Computed values

## Li2Ba3C6S4 (R-3m)
r²SCAN+rVV10 results
mean atomic volume: 20 A^3/atom

## hexagonal NbAu2 (P6/mmm)
r²SCAN results
crystal density: 15.66 g cm⁻³
E_compound − E_competing phases: -29 meV atom⁻¹
cohesive energy: 4.59 eV per atom
total DOS at the Fermi energy: 0.27 per eV per atom

## tetragonal K2OsO4 (I4/mmm)
r²SCAN results
formation enthalpy: -1.5 eV per atom

## Li8V2O9 (P-1)
r²SCAN results
net spin moment: 0.0 μB/atom

## TaOI2 (C2/m)
r²SCAN+rVV10 results
formation enthalpy: -1.5 eV per atom

## monoclinic SbTeI (C2/m)
r²SCAN+rVV10 results
crystal density: 5.83 g cm⁻³
E_compound − E_competing phases: -27 meV atom⁻¹
cohesive energy: 2.51 eV per atom
measured: SbTeI (Pnma): density 5.96 g/cm³ (298 K, X-ray)

## Ga2S3 (R3m)
r²SCAN results
r2SCAN high-frequency relative permittivity: 5.96
measured: Ga2S3 (γ, F-43m): electronic permittivity 5.8 (298 K, infrared reflectivity)

## orthorhombic Y2CoGe6 (Amm2)
r²SCAN results
net spin moment: 0.0 μB/atom

## rhombohedral Cs2BiCuI6 (R3m)
r²SCAN results
formation enthalpy: -1.0 eV per atom

## orthorhombic Ba2BiH (Pnma)
r²SCAN+rVV10 results
crystal density: 6.38 g cm⁻³
E_compound − E_competing phases: 24 meV atom⁻¹
cohesive energy: 3.36 eV per atom

## cubic PtGa (P213)
r²SCAN results
rigidity modulus: 62.3 GPa
Young's modulus: 169 GPa

## tetragonal Ba2CrF6 (P4/mbm)
r²SCAN results
mean atomic volume: 20 A^3/atom

## tetragonal Tl2HgSnTe4 (I-42m)
GGA-PBEsol results
formation enthalpy: -0.2 eV per atom

## triclinic BeFe(BF4)F3 (P1)
r²SCAN+U results
crystal density: 2.51 g cm⁻³
E_compound − E_competing phases: 44 meV atom⁻¹

## rhombohedral K3Cu3P2 (R-3m)
r²SCAN results
mean atomic volume: 23 A^3/atom
measured: volume 23.53 Å³/atom (diffraction)

## A-type Yb2O3
r²SCAN results
maximum local magnetic moment: 0.91 μB
saturation magnetization: 0.00 T
energy of the lowest non-ferromagnetic order relative to the ferromagnetic state: -2 meV per magnetic atom
measured: Yb2O3 (Ia-3): ordered moment 1.05 μB (for Yb, 1.25 K, site I)